Task: estimate the AM05 result for Rb5Li6B11O22 (space group C2, #5).
Answer: atomic volume 13 A^3/atom
Measurements on it find a volume of 12.34 Å³/atom (153 K, diffraction).

Q: What does rVV10 give for iron oxide (Fe4O5) (space group Cmcm, #63) (remark: in its own antiferromagnetic order)?
A: The magnetic moment is 0.0 μB per atom.

Q: What does PBE+U give for rubidium iron molybdate (space group P-3m1, #164)?
A: The lattice constant a is 5.765 Å and the unit-cell edge length c is 7.800 Å.
Measurements on it find a = 5.69, c = 7.48 Å.

Task: estimate the optB86b-vdW result for normal spinel magnesium aluminate.
Answer: bulk elastic modulus 189 GPa
As measured, it has a bulk modulus of 196.9 GPa (spinel, single crystal, 298 K, adiabatic).

Task: estimate the r²SCAN result for wurtzite MgTe (space group P63mc).
Answer: lattice constant a 4.589 Å and unit-cell edge length c 7.451 Å
Experiment gives it a = 4.529, c = 7.345 Å (wurtzite).

Q: What does SCAN give for YCd4O(BO3)3 (space group Cm, #8)?
A: The atomic volume is 12 A^3/atom.
When it is measured, the volume is 11.94 Å³/atom (293 K, diffraction).

Q: What does r2SCAN+rVV10 give for scheelite-type PbWO4 (space group I41/a)?
A: The static k value is 21.
When PbWO4 (I41/a) is measured, the static permittivity is 21.4 (ceramic, microwave frequency).

Q: What does revTPSS give for Sr4V2O4(Se2O5)(SeO3)4 (space group Fdd2, #43)?
A: The lattice constant a is 12.158 Å, the unit-cell parameter b is 25.678 Å and the unit-cell edge length c is 13.043 Å.
Experimentally, it has a = 12.158, b = 25.161 Å (single crystal, 296 K, single-crystal X-ray diffraction, on the paper's own axes).